DFT results

We ran Boltzmann equation in r2SCAN on K$_2$PbO$_3$ in P6$_3$/mcm and found that its r2SCAN BTE coherent share of κ$_{lat}$ at 300 K is 8.63 %, its ratio of largest to smallest principal lattice thermal conductivity at 300 K from the phonon Boltzmann equation at the r²SCAN level is 1.70, its smallest principal value of the lattice thermal conductivity tensor at 300 K from the Boltzmann transport equation with r²SCAN is 2.50 W m⁻¹ K⁻¹, its average phonon broadening relative to mode frequency at 300 K from the BTE with the r2SCAN functional is 2.61 % and its mean phonon thermal conductivity at 300 K calculated with the r2SCAN functional is 3.67 W m⁻¹ K⁻¹.
When CsNO$_3$ in Pmmn is calculated with the Bethe-Salpeter equation for an X-ray absorption spectrum (on r2SCAN's bands), the BSE absorption cross-section at the first O K-edge peak is 2.46 Mb.
We ran r2SCAN on Au$_3$GeP$_7$ in P2$_1$/m and found that its heat of formation is -0.10 eV per atom.
We ran r2SCAN on In$_3$S$_4$ in Fd$\bar{3}$m and found that its D$_{calc}$ is 4.65 g/cm³, its energy relative to competing phases is 74 meV/atom, its E$_{coh}$ is 3.39 eV per atom and its Fermi-level density of states is 0.32 per eV per atom.
We ran anisotropic Eliashberg theory in r2SCAN on Co$_3$Al$_3$Si$_4$ in Im$\bar{3}$m and found that its superconducting transition temperature from anisotropic Eliashberg theory in r2SCAN, including any correction for spin-orbit coupling is 0.0 K.
When Sc$_2$BiO in P4/nmm is calculated with phonons alone in PBEsol, at 300 K, the electron mean free path at 300 K is 5.1 nm.
When the (102) face of Cu$_2$BeSiTe$_4$ in I$\bar{4}$2m is calculated with r2SCAN, the γ$_{surf}$ is 0.40 J m-2.
When Ho$_3$Ag$_4$Sn$_4$ in Immm is calculated with r2SCAN, the heat of formation is -0.52 eV per atom.
When BaSrZnP2 in Cmc21 is calculated with AMSET without the carriers' screening of phonons (r2SCAN's bands fitted to HSE06's, with spin-orbit coupling), the relative contribution of polar optical phonons to electron scattering in the pure crystal at 900 K is 93 %, the best-to-worst-axis S²σ ratio at 900 K from AMSET, at the electron concentration that maximizes the best-axis S²σ is 16.7, the n-type PF_max at 900 K (AMSET, best axis) is 18.2 μW/(cm K²), the electrical conductivity at an electron concentration of 10¹⁹ cm⁻³ and 900 K (AMSET) is 26 S/cm and the AMSET-calculated mobility at 900 K for an electron concentration of 10¹⁹ cm⁻³ is 16 cm²/(V s).
When the (0001) surface of Sc2O3 in R-3c is calculated with r2SCAN, the γ$_{surf}$ is 1.72 J m-2.
We ran Meep, on r2SCAN on Ta2Al4C5 in R-3m and found that its wire grid polarizer contrast ratio at 365 nm is 16.7 dB and its wire grid polarizer transmission (365 nm) is 71 %.
We ran r2SCAN on InGeO$_3$ in P$\bar{3}$1m and found that its r2SCAN Boltzmann-transport lattice thermal conductivity κ$_l$ along the best-conducting direction at 300 K is 23.51 W m⁻¹ K⁻¹.
We ran r2SCAN on Ti2VIn in Cmcm and found that its D$_{calc}$ is 6.15 g/cm³, its energy relative to competing phases is 22 meV/atom, its E$_{coh}$ is 4.27 eV per atom and its Fermi-level density of states is 0.59 per eV per atom.
We ran r2SCAN on Sr$_4$As$_2$O in I4/mmm (remark: without LO-TO splitting) and found that its ω$_{max}$(Γ) is 357 cm^-1.
When the (01-15) surface of Ba3NiO4 in R3c is calculated with r2SCAN (remark: perhaps lowered by a distortion), the γ$_{surf}$ is 0.73 J m-2.
We ran r2SCAN+U on NdMnO$_4$ in I4$_1$/amd (remark: 4f levels left out) and found that its computed smallest direct gap is 1.94 eV and its computed E$_g$^SOC is 1.82 eV.
We ran HSE06 on wurtzite-derived Zn$_3$WN$_4$ and found that its computed energy gap is 3.87 eV. When it is measured, the band gap is 4.0 eV (powder, diffuse reflectance).
When Sc$_4$Ga$_2$O in Fd$\bar{3}$m (temperature: 300, grain: 20) is calculated with PBEsol, the four-phonon scattering fraction for heat-carrying phonons at 300 K (BTE, PBEsol) is 9.2 % and the thermal-conductivity-weighted median phonon mean free path Λ$_{50}$ at 300 K (Boltzmann transport, PBEsol) is 16.2 nm.
When CuNiF$_6$ in R$\bar{3}$ is calculated with r2SCAN, the modulus of rigidity (G) is 23 GPa and the elastic modulus is 60 GPa.
We ran HSE06 on pyrochlore Gd$_2$Hf$_2$O$_7$ and found that its computed energy gap is 5.00 eV.
When EuDyCuS$_3$ in Pnma is calculated with r2SCAN+rVV10, the heat of formation is -1.97 eV per atom.
When KNaLaNbO$_5$ in P4/nmm is calculated with r2SCAN, the modulus of rigidity (G) is 38 GPa and the elastic modulus is 98 GPa.
When Sr$_{12}$Co$_{10}$O$_{27}$ in P1 is calculated with r2SCAN+U (remark: the magnetic order is undecided), the magnetic moment is 0.02 μB per atom.
When BaSr$_3$O$_4$ in Pm$\bar{3}$m (pair: Ba Sr) is calculated with a learned potential, in random cells that it relaxed and DFT didn't, the ordering energy ΔE$_{ord}$ from a machine-learned interatomic potential, in cells optimised with that potential and not with DFT is -21 meV/atom.
We ran r2SCAN on 3R-AgGaO$_2$ and found that its V/N is 12.0 Å^3/atom. Experimentally, AgGaO2 (Pna21) has a volume of 13.59 Å³/atom (293 K, diffraction).
We ran r2SCAN on the (11$\bar{2}$1) face of Sc$_3$Cu$_2$Ga in P$\bar{3}$m1 and found that its γ$_{surf}$ is 1.55 J m-2.
We ran r2SCAN+rVV10 on the (40$\bar{3}$) face of Ta$_6$Nb$_5$ in C2/m and found that its γ$_{surf}$ is 2.70 J m-2.
We ran HSE06 on NdAl3(BO3)4 in R32 and found that its D$_{calc}$ is 4.16 g/cm³ and its energy relative to competing phases is 16 meV/atom. Experimentally, it has a density of 4.15 g/cm³ (huntite, from lattice constants).
We ran r2SCAN on ceria (CeO$_2$) and found that its heat of formation is -3.72 eV per atom. When CeO2 (Fm-3m) is measured, the formation enthalpy is -1088.7 kJ/mol (cerianite, 298.15 K).
We ran r2SCAN+rVV10 on the (001) face of CuGa$_3$P$_2$Se$_2$ in P$\bar{4}$m2 and found that its γ$_{surf}$ is 0.52 J m-2.
When SrCa$_2$WN$_4$ in Pbca is calculated with DD-RSH-CAM with spin-orbit coupling, the computed lowest direct band-to-band transition energy minus band gap in DD-RSH-CAM is 0.01 eV.
When Sc$_3$O$_3$(BO$_3$) in Cm is calculated with r2SCAN, the magnetic moment is 0.00 μB per atom.